Simulation summary

Experimentally, Tl2CO3 (C2/m) has a formation enthalpy of -699 kJ/mol, or -1.21 eV/atom (monoclinic, 298 K). Within r²SCAN, Tl2CO3 [C2/m] is found to have a formation energy per atom of -1.2 eV/atom.
RbNi(SeH)Se [P21/m] (gap: HSE06, wavelength: 510, thickness: 500) was studied in an independent-particle absorption spectrum (r2SCAN+rVV10, shifted to HSE06's gap), where its calculated energy of the absorption threshold above the fundamental gap equals 0.17 eV, its RI at 510 nm equals 2.67 and its Δn(510 nm) equals 0.788.
Within r²SCAN, NaTl [Fd-3m] is found to have a ρ_calc of 7.19 g/cm^3, a decomposition energy (negative if stable) of -15 meV/atom, a cohesion energy of 1.75 eV/atom and a density of states at the Fermi level of 0.26 per eV per atom.
Within r2SCAN+U+rVV10, TlMoBr2Cl4 [C2] is found to have a ρ_calc of 4.49 g/cm^3 and a decomposition energy (negative if stable) of 12 meV/atom.
Within r2SCANh, Mg3Sn2P4Po [P1] is found to have a calculated band gap of 1.9 eV.
SbOF [Pnma] was studied in GGA-PBE, where its magnetic moment per atom equals 0.0 Bohr magnetons per atom.
Ba3Si2O7 [C2/m] was studied in HSE, where its calculated band gap equals 6.0 eV.
Within r²SCAN, Na2FeO3 [C2/m] is found to have a ρ_calc of 3.92 g/cm^3 and a cohesion energy of 4.20 eV/atom.
InAlSb2 [P-4m2] was studied in HSE, where its calculated lowest direct bandgap equals 1.17 eV.
SrB8O7N4 [P1] was studied in r²SCAN, where its shear modulus of elasticity equals 44 GPa and its Young's modulus (Y) equals 110 GPa.
Within r²SCAN, NaCa4SnSi2 [I4/mcm] is found to have a formation energy per atom of -0.6 eV/atom.
Within r2SCAN+rVV10, AgBiOI2 [P21/m] is found to have a ρ_calc of 7.03 g/cm^3, a decomposition energy (negative if stable) of 15 meV/atom and a cohesion energy of 3.05 eV/atom.
HfRhPb [F-43m] was studied in r²SCAN, where its cell volume per atom equals 22 Å3/atom.
Experiment gives YB4 (P4/mbm) a linear thermal expansion coefficient of 7.68 10⁻⁶/K (293 to 1273 K). YB4 [P4/mbm] was studied in GGA-PBEsol, where its mean linear thermal expansion coefficient at 300 K (full QHA, PBEsol) equals 5.7 ppm/K and its fraction of the positive thermal expansion canceled by negative-Grüneisen modes at 300 K (PBEsol) equals 0.0 %.
AgInOCl2 [Pmmn] was studied in r2SCAN+rVV10, where its cell volume per atom equals 20 Å3/atom.
When FeTi2O5 (Cmcm) is measured, the volume is 11.62 Å³/atom (diffraction). Within GGA-PBE, ferrous pseudobrookite (FeTi2O5) is found to have a cell volume per atom of 12 Å3/atom.
Within the RPA on the volume (on PBEsol's orbitals), CsRbTe [P-62m] is found to have a V_RPA of 47.81 Å3/atom.
Within r²SCAN, Na3Mg2MnSe6 [C2/m] (remark: the magnetic order is undecided) is found to have a maximum on-site magnetic moment of 3.38 μB, a saturation magnetization of 0.12 T, an absolute value of the spin polarization at E_F of 27 % and an E(lowest non-FM order) − E(FM) of 1 meV per magnetic atom.
Within r²SCAN, Zn2Ru(CN)6 [P-31m] is found to have a cell volume per atom of 13 Å3/atom.
V2(PO4)N [Fdd2] was studied in r2SCAN+rVV10, where its cell volume per atom equals 11 Å3/atom.
Within rev-vdW-DF2, Na2ZrS3 [C2/m] is found to have a formation energy per atom of -1.6 eV/atom.
Li6AsF3 [Cmcm] was studied in r²SCAN, where its ε_elec from r2SCAN equals 3.92.
Within r2SCAN+rVV10, CsSrBr2Cl [Cmcm] is found to have a cell volume per atom of 37 Å3/atom.
Within r2SCAN+U, LiMn2F6 [Pc] is found to have a maximum on-site magnetic moment of 4.09 μB, a saturation magnetization of 1.01 T and an E(lowest non-FM order) − E(FM) of 4 meV per magnetic atom.